Simulation summary

crystal & space group & system & theory & remark & result & measured \\
\hline
C15 TaCo2 & Fd-3m & Zn substituting for Co, 1 in 16 & DFT-PBE & - & lattice constant a 6.745 Å; mean distance from the doped site to its 6 nearest neighbours 2.408 Å; change in volume per atom 0.878 % & - \\
trigonal In$_2$Ga$_2$Se$_3$Te & No. 156 & Te-site Sb (Sb$_{\mathrm{Te}}$), substitution level 1/4 & PET-OMat-S+D3(BJ) (machine-learned potential) & - & substitution energy 1.08 eV & - \\
rock-salt caesium chloride & No. 225 & (001)-oriented surface, film 7.1 angstroms in thickness & PW91 & doubtful: it includes the strain energy of another functional's geometry & surface energy 0.09 J/m² & - \\
rhombohedral MgTiNi$_2$Bi$_2$ & No. 160 & - & DFT-PBE & - & volume 19.8 Å³ per atom & - \\
double perovskite Ba$_2$CaOsO$_6$ & - & - & PET-OMat-S (machine-learned potential) & - & volume 15.1 Å³ per atom & volume 14.60 Å³/atom (diffraction) \\
tetragonal LaPd$_2$Sb$_2$ & No. 129 & neutral interstitial O (O$_{\mathrm{i}}$), 30-atom supercell, referenced to the pure elements & r2SCAN+rVV10 & doubtful: it includes the strain energy of another functional's geometry & defect formation energy -1.85 eV & - \\
orthorhombic FeCoB & No. 46 & (010)-oriented surface, film 5.0 angstroms in thickness & DFT-PBE & - & net moment 1.11 μB per atom & - \\
trigonal AuCuSb$_2$ & No. 164 & (10-10)-oriented surface, film 7.5 angstroms in thickness & DFT-PBEsol & doubtful: it includes the strain energy of another functional's geometry & surface energy 0.49 J/m² & - \\
Cu & - & (110) film, about 10 Å thick, with Ni for the outermost Cu & DFT-PBEsol & doubtful & net moment 0.00 μB per atom & - \\
rutile VO2 & P42/mnm & (100) surface, 11.3 Å film & DFT-PBE & - & calculated band gap 0.00 eV & bulk VO2 (monoclinic M1, P21/c): band gap 0.7 eV (approximate, insulating phase below 68 C) \\
orthorhombic KHg$_2$ & No. 74 & (110)-oriented surface, film 9.0 angstroms in thickness & revPBE & - & work function 1.23 eV & - \\
triclinic CdHgTe$_2$ & No. 1 & neutral vacancy on the Hg sublattice (V$_{\mathrm{Hg}}$) (2-fold site), 24-atom supercell, referenced to the pure elements & DFT-PBE & - & defect formation energy 0.84 eV & - \\